GGA-PBEsol predicts that an isolated sheet of CrPSe4 (both in-plane lattice constants changed by +1.5%) has an ionization potential (IP) of 5.3 eV.
EAM (force field) predicts that tetragonal Ag2AlCu [No. 123] (8 GPa) (remark: without LO-TO splitting) has a highest phonon wavenumber at q = 0 (without LO–TO splitting) of 301 cm^-1.
GGA-PBEsol predicts that CdTiO3 [Imma] has an a of 5.489 Å, a unit-cell edge length b of 7.558 Å, a lattice parameter c of 5.297 Å, a mass density of 6.295 g/cm^3, a mean nearest-neighbour (NN) spacing of 2.002 Å and a minimum pair distance r_min around Cd sites of 2.159 Å. When CdTiO3 (orthorhombic, Pnma) is measured, the density is 6.5 g/cm³ (298 K).
GGA-PBE gives CsCl-type AgZn ((001) biaxial strain, ε = -2%) (remark: doubtful) a strain energy per atom of 3.799 meV per atom.
GGA-PBE predicts that orthorhombic Fe5GeSi2 [No. 55] has a heat of formation of -0.2 eV/atom.
PET-OMat-S (machine-learned potential) predicts that cubic lanthanum nitride [No. 225] (lattice parameters set to TmN values) has an incompressibility of 306 GPa. When LaN (rocksalt (B1), Fm-3m) is measured, the bulk modulus is 135 GPa (powder, 300 K, high-pressure XRD).
PET-MAD-S 1.6 (machine-learned potential) gives SnSi3C2Ge2 [P3m1] a minimum optical phonon frequency ω_min at the Γ point (imaginary modes negative) of 37.05 cm^-1.
GGA-PBEsol gives Cs2Pb2Cl3Br3 [Cm] (-0.8% biaxial strain in the (100) plane) a calculated Eg of 1.5 eV. When unstrained CsPbBr1.5Cl1.5 (alloy, Pnma) is measured, the band gap is 2.6 eV (diffuse reflectance).
LDA gives cubic AsTe [No. 225] ((001) biaxial strain, ε = -1%) an atomic volume of 24 Å^3/atom.
r2SCAN+D3(BJ) gives demicheleite-(Br) (bismuth sulfide bromide) a hole effective mass mh* harmonically averaged over directions of 0.815 m_0.
GGA-PBEsol predicts that rhombohedral Cr7W6 [No. 166] ((0001) biaxial strain, ε = +1.5%) has a calculated Eg of 0.0 eV.
PBE+U predicts that triclinic K14Ni2O9 [No. 1] has an a of 7.499 Å, a unit-cell edge length b of 7.507 Å and a lattice parameter c of 10.69 Å.
GGA-PBEsol predicts that rhombohedral As5Bi3 [No. 160] (3 GPa) has an atomic volume of 25 Å^3/atom.
GGA-PBE predicts that cubic KNbO6WZn [No. 216] has a heat of formation of -2.0 eV/atom.
HSEsol gives zinc blende niobium mononitride a calculated Eg of 0.0 eV. Experimentally, NbN (Fm-3m) has a band gap of 0 eV (a metal, no gap).
GGA-PBE predicts that HfZrO4 [P-4m2] (+2% uniaxial strain along [001]) has an effective mass of electrons of 0.94 m_0.
MACE-MPA-0 (machine-learned potential) predicts that zinc blende cuprous chloride has a G_VRH of 9.35 GPa, a Hill Young's modulus EH of 25.85 GPa, an elastic constant C11 of 44.16 GPa, an elastic constant C12 of 32.70 GPa, an elastic constant C44 of 12.99 GPa and an isotropic Poisson ratio (VRH) of 0.382. In experiments on it, the shear modulus is 8.9 GPa, the Young's modulus is 24.8 GPa, the C11 is 45.4 GPa (sphalerite), the C12 is 36.3 GPa (cubic, single crystal, 298 K), the C44 is 15.7 GPa (cubic ZnS structure) and the Poisson's ratio is 0.396 (zincblende, Hill average from single-crystal stiffnesses, ultrasonic pulse).
EAM (force field) predicts that γ-CuTi [No. 129] has an atomic volume of 15 Å^3/atom. Experimentally, it has a volume of 14.22 Å³/atom (diffraction).
GFN1-xTB (tight binding) gives tetragonal Br4Cu5F [No. 139] a minimum optical phonon frequency ω_min at the Γ point (imaginary modes negative) of -31.24 cm^-1.
MACE-MPA-0+D3(BJ) (machine-learned potential) gives In2PAs [Ama2] a G_VRH of 24.34 GPa, a Hill Young's modulus EH of 64.98 GPa, a highest Gamma-point phonon wavenumber of the calculated cell of 325.7 cm^-1 and an energy difference ΔE with respect to the I-42d ordered configuration of 6.673 meV per atom.
PET-OMAD-S (machine-learned potential) gives monoclinic Ge7Si6Sn [No. 5] an atomic volume of 22 Å^3/atom.
HSE06+D3(BJ)-ATM predicts that orthorhombic aluminum oxide [No. 60] has a calculated Eg of 7.4 eV. Measurements on Al2O3 (phase not stated) find a band gap of 9.0 eV.
PBE+D3 predicts that tetragonal Ga2NP [No. 115] has a calculated Eg of 0.0 eV.
SCAN predicts that tetragonal Lu2MgO4 [No. 139] (remark: doubtful) has an effective mass of electrons of 0.36 m_0.
GGA-PBEsol gives orthorhombic CN3Nb3Ta [No. 25] a distance from nitrogen to the furthest atom in its first coordination sphere of 2.271 Å.
GGA-PBEsol predicts that NaTiO2 [R3m] has a heat of formation of -2.5 eV/atom.
GGA-PBEsol predicts that tetragonal ordered Hf0.5Ti0.5O2 [No. 119] ((001) biaxial strain, ε = +2%) has an atomic volume of 13 Å^3/atom.
LDA gives tetragonal Ag2CaGeO4 [No. 121] an atomic volume of 15 Å^3/atom.
r²SCAN gives tetragonal AgCs2I6Y [No. 123] a hole effective mass mh* harmonically averaged over directions of 0.425 m_0.
GGA-PBEsol gives rhombohedral Cl2F3Li5 [No. 166] (6 GPa) a hole effective mass mh* harmonically averaged over directions of 0.783 m_0.
LDA predicts that trigonal S2Se2TiZr [No. 156] ((0001) biaxial strain, ε = +1%) has a calculated Eg of 0.0 eV.
rev-vdW-DF2 gives tetragonal AsClMn2 [No. 99] (remark: not the ground state) a N(E) within ~0.2 eV of EF of 0.791 states/eV per atom, an average Fermi velocity of 2.033 10⁵ m/s, an electron spin polarization in an energy window around EF of 58.31 % and a largest atomic spin magnetic moment of 1.533 μB.